dibismuth tetroxide (space group I4_1/amd)
functional: MACE-MPA-0 (machine-learned potential)
volume: 18.0 Å³ per atom
measured: BiO2 (P21/m): volume 23.80 Å³/atom (298 K, diffraction)

Ti3VCo4 (space group P4/mmm)
functional: MACE-MPA-0 (machine-learned potential)
bulk modulus: 163 GPa

MnPd (space group P4/mmm), at 3 GPa
functional: rVV10
remark: not the ground state; doubtful: the average over energy may be far from the value at the Fermi level itself, and can even change the other way
density of states within about 0.2 eV of the Fermi level: 0.522 states/eV per atom

CaNi2Sb2O4Se2 (space group I4/mmm), +1.2% uniaxial strain along [110]
functional: rev-vdW-DF2
density of states within about 0.4 eV of the Fermi level: 0.501 states/eV per atom
energy relative to the unstrained cell: 0.979 meV/atom
uniaxial stress, positive in tension: 1.795 GPa

Zr2FeIr (space group P4/mmm)
functional: PBEsol
formation energy: -0.54 eV per atom

Mo5Al2C2N (space group R-3m)
functional: LDA
density of states within about 0.2 eV of the Fermi level: 0.821 states/eV per atom

V3Te4 (space group C2/m)
functional: r²SCAN
density of states within about 0.2 eV of the Fermi level: 0.548 states/eV per atom
spin polarisation near the Fermi level: 15.11 %
largest spin moment on one atom: 2.216 μB

ZrRh (space group Pm-3m)
functional: PET-OMat-S (machine-learned potential)
elastic constant C11: 110.8 GPa
elastic constant C12: 182.7 GPa
elastic constant C44: 38.81 GPa

dhcp Co (space group P63/mmc), no spin
functional: WC
remark: doubtful: it includes the strain energy of another functional's geometry
energy relative to the ferromagnetic start: 162.8 meV per Co atom

TaCo (space group P4/mmm)
functional: r²SCAN
remark: not the ground state
volume: 14.5 Å³ per atom

L12 CoNi3
functional: r²SCAN
remark: doubtful: the cell is unstable against strain in DFT
elastic constant C11: 168.8 GPa
elastic constant C12: 241.8 GPa
elastic constant C44: 145.3 GPa

CoCu2In3 (space group P-3m1)
functional: PET-OMat-S (machine-learned potential)
elastic constant C44: 19.71 GPa
Poisson's ratio (Hill average): 0.394
longitudinal speed of sound in a polycrystal: 3.648 km/s
transverse speed of sound in a polycrystal: 1.524 km/s
elastic Debye temperature: 202.0 K

Ba4Ca2SnGeTe8 (space group C2/m), under +3% shear between [001] and [010]
functional: PBEsol
remark: doubtful
hole mass (harmonic mean over directions): 0.912 m_e

PbGe4Se3Te2 (space group I4mm)
functional: LDA
formation energy: -0.18 eV per atom

Mn3Co4Pd (space group P-4m2)
functional: r²SCAN
remark: doubtful
formation energy: -0.05 eV per atom

LaRhPdSbAs (space group P4/nmm), -3% (001) biaxial strain
functional: r²SCAN
remark: doubtful
density of states within about 0.2 eV of the Fermi level: 0.397 states/eV per atom
energy relative to the unstrained cell: 21.80 meV/atom